crystal  space group  case  method  remark  volume [Å^3/atom]  experimental value
Ca2Pb3Sn3  P-4m2  -0.75% biaxial strain in the (001) plane  PBEsol  -  27.2  -
thortveitite-type magnesium pyroarsenate  -  -  PBE+D3(BJ)  -  12.2  volume 11.77 Å³/atom (diffraction)
ZnCdGe2O6  R3  at 10 GPa  LDA  -  9.9  -
GaAlP2  P-4m2  at 4.5 GPa  LDA  -  19.0  -
GaSe  C2/m  -  LDA  doubtful: it relaxed to a cell whose proportions differ from the given one's by over 8%  23.0  GaSe (P63/mmc): volume 24.13 Å³/atom (diffraction)
In2AlAs2Sb  Imm2  -3% uniaxial strain along [001]  PBEsol  -  28.2  -
Zr2Si  I4/mcm  -  CHGNet 0.3.0 (machine-learned potential)  -  19.6  volume 19.29 Å³/atom (diffraction)
Hf3ZrO8  Amm2  -  SevenNet-0+D3(BJ) (machine-learned potential)  -  11.1  -
NaAlH4  I41/a  -  PET-OMAD-S (machine-learned potential)  -  11.0  volume 11.92 Å³/atom (diffraction)
YScN2  C2/m  -  PET-MAD-S 1.6+D3(BJ) (machine-learned potential)  -  12.9  -
In3GaP4  R3m  -2.4% biaxial strain in the (0001) plane  PBEsol  -  23.2  -
NaBaCeSbO6  F-43m  -1.5% uniaxial strain along [111]  SevenNet-l3i5+D3(BJ) (machine-learned potential)  -  14.9  -